First-principles data

Q: What does GGA-PBEsol give for ilmenite-type MnGeO3 [R-3] (at 20 GPa)?
A: The computed lowest direct band-gap energy E_dir is 1.408 eV.

Q: What does HSEsol give for Br1 Ga2 N1 [P3m1]?
A: The computed lowest direct band-gap energy E_dir is 0.595 eV.

Task: estimate the GGA-PBE result for Al1 Nb1 O4 [Cmmm] (+2.4% biaxial strain in the (010) plane, other dimensions held).
Answer: computed lowest direct band-gap energy E_dir 1.454 eV

Experiment gives Sb4S3Se3 (alloy, Pnma) a band gap of 1.33 eV (nanostructure, optical absorption).
Task: estimate the HSE06@PBE result for Sb4S3Se3 [Pmc21] (+1.2% uniaxial strain along [001]) (remark: doubtful: the step to a band edge, which was taken from another method's bands, may not hold here).
Answer: computed lowest direct band-gap energy E_dir 1.412 eV

Q: What does LAK give for Ge1 Si1 Sn1 [C2/m]?
A: The computed lowest direct band-gap energy E_dir is 0.803 eV.

Experiment gives AlN (F-43m) a smallest direct gap of 5.93 eV (film, spectroscopic ellipsometry).
Q: What does B3PW91 give for 3C-AlN (+1.5% uniaxial strain along [111])?
A: The computed lowest direct band-gap energy E_dir is 5.739 eV.

As measured, unstrained Se (P3221) has a smallest direct gap of 1.95 eV (at an unstated temperature).
Task: estimate the HSE06@PBE result for Se [P3₁21] (+3.6% shear strain between [0001] and [11-20]).
Answer: computed lowest direct band-gap energy E_dir 0.978 eV

Q: What does GGA-PBE give for Ge1 Si1 [P3m1] (at 2 GPa)?
A: The computed lowest direct band-gap energy E_dir is 0.509 eV.

Task: estimate the rVV10 result for Al1 As1 B1 N1 [P6̄m2].
Answer: computed lowest direct band-gap energy E_dir 0.653 eV

Task: estimate the GGA-PBEsol result for Hg2 Mg3 S4 Se1 [R3m] (-2% biaxial strain in the (0001) plane) (remark: doubtful: the gap is so narrow that the bands may be crossed or inverted).
Answer: computed lowest direct band-gap energy E_dir 0.143 eV

Task: estimate the r²SCAN result for Al2 As5 Ga1 In2 [R3m] (-3% biaxial strain in the (11-20) plane).
Answer: computed lowest direct band-gap energy E_dir 0.628 eV

Q: What does HSE06@PBE give for La1 O6 Sr1 Tl1 W1 [F4̄3m]?
A: The computed lowest direct band-gap energy E_dir is 4.135 eV.